Calculated properties

* Al2In4P3Sb3 (P3m1), +0.8% axial strain in the [11-20] direction: MACE-MPA-0 (machine-learned potential) volume 29 Å³/atom
* AlAgS2 (P-4m2), at 1.5 GPa: BEEF-vdW volume 21 Å³/atom [lab value: AlAgS2 (P3m1) at ambient pressure: volume = 18.14 Å³/atom (diffraction)]
* K2MnCl4Br2 (I4/mmm), +2.4% biaxial strain in the (001) plane: hybrid DFT (HSE06) volume 29 Å³/atom
* SnHfO (P3m1): hybrid DFT (HSE06) volume 21 Å³/atom
* VWTa2P4 (P-6m2): vdW-DF2 volume 16 Å³/atom
* SnZnCu2Se3Te (Cm): DFT (PBEsol) volume 24 Å³/atom
* TiSn2Se6 (C2/m), -3.6% uniaxial strain along [010]: rVV10 volume 26 Å³/atom
* CsCu2Cl2I (P21/m): DFT (r2SCAN) volume 29 Å³/atom